First-principles data

With HSE06@PBE, we obtain for LaLuF6 (P2/m) (remark: doubtful: the result may have an error that comes from the set-up or the analysis) a calculated direct gap Eg,dir of 11.10 eV.
With HSEsol, we obtain for ScPb2TaO6 (No. 25) (-2% [001] uniaxial strain) a calculated direct gap Eg,dir of 3.755 eV.
Calculations on GeSi2O6 (No. 21) (pressurized to 4 GPa) with PBE yield a calculated direct gap Eg,dir of 4.713 eV.
With PBE0@PBE, we obtain for Ba2CaTeO6 (Fm-3m) a calculated direct gap Eg,dir of 5.843 eV.
With HSE06@PBE, we obtain for YInGa2Al2As6 (Cm) a calculated direct gap Eg,dir of 1.299 eV.
Calculations on Pb2SSe (No. 166) with HSE06@PBE yield a calculated direct gap Eg,dir of 0.718 eV. Experimentally, PbS0.5Se0.5 (alloy, Fm-3m) has a band gap of 0.33 eV (300 K).
With r2SCAN+rVV10, we obtain for BN (P-6m2) a calculated direct gap Eg,dir of 5.090 eV. In the lab, BN (hexagonal (layered), P63/mmc) shows a smallest direct gap of 6.42 eV (film, 300 K, photocurrent excitation spectroscopy).
With GW (G0W0 from PBE), we obtain for MgCd2SeTe2 (No. 156) a calculated direct gap Eg,dir of 1.077 eV.
With HSE06@PBE, we obtain for AlBAs2 (No. 160) a calculated direct gap Eg,dir of 1.323 eV.
Calculations on TaNbO5 (No. 107) (pressurized to 8 GPa) with RPBE yield a calculated direct gap Eg,dir of 1.520 eV.
Calculations on MgCd2ZnO4 (No. 156) (under biaxial strain of -0.5% in the (11-20) plane) with HSE06@PBE yield a calculated direct gap Eg,dir of 1.769 eV.
Calculations on calcium stannate (CaSnO3) (No. 160) with LDA yield a calculated direct gap Eg,dir of 2.698 eV.
With PBEsol, we obtain for Ge3Si (No. 115) (-1% [001] uniaxial strain) a calculated direct gap Eg,dir of 0.563 eV.
With PW91, we obtain for Tl2PdCl4 (No. 123) a calculated direct gap Eg,dir of 1.493 eV.
With GW (G0W0 from PBE), we obtain for wurtzite gallium phosphide a calculated direct gap Eg,dir of 2.046 eV. Experimentally, GaP (P63mc) has a band gap of 2.19 eV (nanostructure, film, 10 K, photoluminescence excitation).
With HSE06@PBE, we obtain for InAlO3 (No. 12) a calculated direct gap Eg,dir of 3.565 eV.
With LDA, we obtain for HfPtS4 (P2/m) a calculated direct gap Eg,dir of 0.797 eV.
With HSE06@PBE, we obtain for vacancy-ordered double perovskite cesium platinum iodide (in the Rb2PtI6 lattice) a calculated direct gap Eg,dir of 1.163 eV. In the lab, unstrained Cs2PtI6 (Fm-3m) shows a band gap of 1.3 eV (powder, experimental gap).
Calculations on La4Zr3O12 (No. 148) with PBE0@PBE yield a calculated direct gap Eg,dir of 6.597 eV.
With HSEsol, we obtain for a nanosheet of germanium selenide (GeSe) a calculated direct gap Eg,dir of 1.348 eV.
Calculations on Y2InN3 (No. 164) with HSEsol yield a calculated direct gap Eg,dir of 1.887 eV.
With LDA, we obtain for In2AlAs3 (No. 156) a calculated direct gap Eg,dir of 0.211 eV.
With revPBE+U, we obtain for NaSr2LaTi4O12 (No. 111) (under biaxial strain of -0.8% in the (001) plane) a calculated direct gap Eg,dir of 2.316 eV.
Calculations on AlBNP (No. 156) (in the AlBNAs lattice) with HSE06 yield a calculated direct gap Eg,dir of 1.916 eV.